Simulation summary

Task: estimate the r2SCAN+D3 result for CsCl-type cobalt aluminide.
Answer: rigidity modulus μ of the isotropic aggregate 143 GPa, E (polycrystalline average) 342 GPa, isotropic Poisson's ratio 0.193, C11 338 GPa, C12 110 GPa and C13 110 GPa
In the lab, it shows a Young's modulus of 294 GPa (B2).

Q: What does optB88-vdW give for cobalt monophosphide (Pnma)?
A: The rigidity modulus μ of the isotropic aggregate is 105 GPa, the E (polycrystalline average) is 265 GPa, the isotropic Poisson's ratio is 0.262, the C11 is 331 GPa, the C12 is 129 GPa and the C13 is 116 GPa.

Q: What does vdW-DF2 give for rock-salt potassium bromide (Fm3̄m)?
A: The rigidity modulus μ of the isotropic aggregate is 8.62 GPa, the E (polycrystalline average) is 21.9 GPa, the isotropic Poisson's ratio is 0.273, the C11 is 39.5 GPa, the C12 is 4.4 GPa and the C13 is 4.4 GPa.
As measured, it has a shear modulus of 8 GPa (polycrystal, 97% dense), a Young's modulus of 26.9 GPa (cubic, single crystal), a Poisson's ratio of 0.276 (rock salt, single crystal, 300 K, Hill average of single-crystal constants, ultrasonic pulse), a C11 of 34.5 GPa (NaCl type, single crystal, 298 K) and a C12 of 5.8 GPa (adiabatic).

Task: estimate the HSE06 hybrid DFT result for tetraberyllium boride (P4/nmm).
Answer: rigidity modulus μ of the isotropic aggregate 161 GPa, E (polycrystalline average) 351 GPa, isotropic Poisson's ratio 0.0884, C11 389 GPa, C12 -12.2 GPa and C13 50.3 GPa
Measurements on Be4B (P4/nmm) find a shear modulus of 135 GPa (ceramic, contains BeO and BeB2 impurities and some porosity) and a Poisson's ratio of 0.094 (ceramic, 1.5% voids).

Task: estimate the r2SCANh result for orthorhombic ZnSb (Pbca).
Answer: rigidity modulus μ of the isotropic aggregate 36.9 GPa, E (polycrystalline average) 90.9 GPa, isotropic Poisson's ratio 0.233, C11 104 GPa, C12 33.1 GPa and C13 32.7 GPa
In experiments on ZnSb (Pbca), the shear modulus is 32.2 GPa (at 300 K, from ultrasonic elastic constants), the Young's modulus is 80.6 GPa (single crystal, 300 K, Hill average of ultrasonic elastic constants) and the Poisson's ratio is 0.253 (single crystal, 300 K, Hill average of ultrasonic elastic constants).

Task: estimate the vdW-DF3-opt2 result for rock-salt strontium telluride (Fm3̄m).
Answer: rigidity modulus μ of the isotropic aggregate 22.4 GPa, E (polycrystalline average) 55.6 GPa, isotropic Poisson's ratio 0.241, C11 88.4 GPa, C12 9.5 GPa and C13 9.5 GPa

Q: What does DFT (PBE) give for awaruite (FeNi₃)?
A: The rigidity modulus μ of the isotropic aggregate is 96.4 GPa, the E (polycrystalline average) is 248 GPa, the isotropic Poisson's ratio is 0.288, the C11 is 277 GPa, the C12 is 155 GPa and the C13 is 155 GPa.
Experiment gives it a C11 of 246 GPa (298 K) and a C12 of 148 GPa (298 K).

Q: What does BEEF-vdW give for gamma'-molybdenum monocarbide?
A: The rigidity modulus μ of the isotropic aggregate is 134 GPa, the E (polycrystalline average) is 355 GPa, the isotropic Poisson's ratio is 0.319, the C11 is 503 GPa, the C12 is 153 GPa and the C13 is 300 GPa.
In the lab, MoC (hexagonal) shows a Poisson's ratio of 0.204.

Q: What does optB88-vdW give for rutile GeO2 (P42/mnm)?
A: The rigidity modulus μ of the isotropic aggregate is 125 GPa, the E (polycrystalline average) is 315 GPa, the isotropic Poisson's ratio is 0.257, the C11 is 274 GPa, the C12 is 165 GPa and the C13 is 155 GPa.
In the lab, GeO2 (P42/mnm) shows a shear modulus of 150.8 GPa (rutile structure, 298 K, isotropic average), a Young's modulus of 378 GPa (tetragonal, isotropic average), a Poisson's ratio of 0.256 (rutile, 293 K, Hill average of single-crystal elastic constants, ultrasonic pulse), a C11 of 337.2 GPa (single crystal, ultrasonics), a C12 of 188.2 GPa (single crystal, ultrasonics) and a C13 of 187.4 GPa (single crystal, ultrasonics).

Task: estimate the HSE06 hybrid DFT result for the Gd-Pd-Bi compound GdPdBi (F4̄3m).
Answer: rigidity modulus μ of the isotropic aggregate 42.0 GPa, E (polycrystalline average) 108 GPa, isotropic Poisson's ratio 0.285, C11 138 GPa, C12 56.7 GPa and C13 56.7 GPa
Experimentally, it has a Young's modulus of 102 GPa (half-Heusler, polycrystal, PEM).

Task: estimate the HSE06+D3 result for rock-salt lead selenide (Fm3̄m).
Answer: rigidity modulus μ of the isotropic aggregate 33.3 GPa, E (polycrystalline average) 83.7 GPa, isotropic Poisson's ratio 0.258, C11 154 GPa, C12 9.3 GPa and C13 9.3 GPa
Experimentally, it has a shear modulus of 25.9 GPa (clausthalite), a Young's modulus of 65.2 GPa (300 K, ultrasonic pulse-echo), a Poisson's ratio of 0.27 (polycrystal), a C11 of 117.8 GPa (cubic, single crystal, 298 K) and a C12 of 19.3 GPa (300 K).

Q: What does HSE06 hybrid DFT give for neodymium hexaboride (Pm3̄m)?
A: The rigidity modulus μ of the isotropic aggregate is 116 GPa, the E (polycrystalline average) is 287 GPa, the isotropic Poisson's ratio is 0.239, the C11 is 490 GPa, the C12 is 29.6 GPa and the C13 is 29.6 GPa.
Experiment gives it a C11 of 469 GPa (single crystal, 200 K, ultrasonic) and a C12 of 73 GPa (single crystal, 200 K, ultrasonic).